Calculated properties

- Ta (Im-3m): DFT (LDA) elastic constant C44 67.00 GPa, Poisson's ratio (Hill average) 0.364, longitudinal speed of sound in a polycrystal 4.183 km/s, transverse speed of sound in a polycrystal 1.934 km/s, elastic Debye temperature 250.8 K [expt.: C44 81.8 GPa (single crystal, 298 K, adiabatic), Poisson's ratio 0.35 (body-centered cubic), longitudinal speed of sound 4100 m/s, or 4.1 km/s (bcc), transverse speed of sound 2036 m/s (293 K), Debye temperature 240 K (low-temperature value)]
- InPd₅As (P4/mmm, tetragonal), under biaxial strain of +2% in the (001) plane: MACE-MPA-0 (machine-learned potential) volume 17.0 Å³/atom
- Sn₂GeSi₃N₈ (Pm, monoclinic): SevenNet-l3i5 (machine-learned potential) shear modulus (Hill average) 63.81 GPa, Young's modulus (Hill average) 166.8 GPa
- TlCsCl₃ (Fm3̄m, cubic), under uniaxial strain of +1% in the [111] direction: DFT-r2SCAN volume 34.9 Å³/atom
- PbBi2S2Te2 (R-3m): rVV10 volume 31.3 Å³/atom
- wurtzite LiCl: HSE06@PBE calculated band gap 7.30 eV [expt.: LiCl (rock salt, Fm-3m): band gap 9.4 eV (mostly low-temperature values)]
- AgCoErB₂ (I4̄m2, tetragonal): DFT-PBEsol volume 12.1 Å³/atom
- cubic perovskite CoSrO₃, under biaxial strain of -0.8% in the (001) plane: DFT-HSE06 calculated band gap 0.00 eV
- Ti₃C₂Ge MAX phase, uniaxially strained by -3% along [11̄00], zero transverse strain: DFT-PBEsol density of states within about 0.4 eV of the Fermi level 0.304 states/eV per atom, energy relative to the unstrained cell 14.96 meV/atom, uniaxial stress, positive in tension -12.40 GPa
- InAl₂Ga₃N₃P₃ (P31m, trigonal): PET-MAD-S 1.6 (machine-learned potential) lowest optical phonon at the zone centre (negative if imaginary) 97.32 cm⁻¹
- TiAl₂SrO₆ (R32, rhombohedral), at 12 GPa: PET-OMAD-S (machine-learned potential) volume 9.4 Å³/atom
- ZnCu₂Ni (P4/mmm, tetragonal): DFT-PBEsol resistivity times mean free path, ρλ (in the basal plane) 9.527 10⁻¹⁶ Ω m², resistivity times mean free path, ρλ (along c) 18.57 10⁻¹⁶ Ω m²
- SnSi₂O₆ (C2, monoclinic), uniaxially strained by +2% along [001], zero transverse strain: DFT-PBEsol energy relative to the unstrained cell 0.912 meV/atom, uniaxial stress, positive in tension 1.435 GPa
- 27R-SiC (R3m), +1.5% uniaxial strain along [1-100]: Tersoff (force field) volume 10.5 Å³/atom [expt.: unstrained SiC (27-layer polytype, R3m): volume 10.34 Å³/atom (diffraction)]
- Zn₂CdMgO₄ (Cm, monoclinic), (001) biaxial strain, ε∥ = +2%, ε⊥ = 0: DFT-PBE hole mass (harmonic mean over directions) 0.561 m_e, energy relative to the unstrained cell 6.766 meV/atom, mean in-plane stress, positive in tension 4.551 GPa
- BiTlSe₂ (R3̄m, rhombohedral), at 3 GPa: LAK volume 30.3 Å³/atom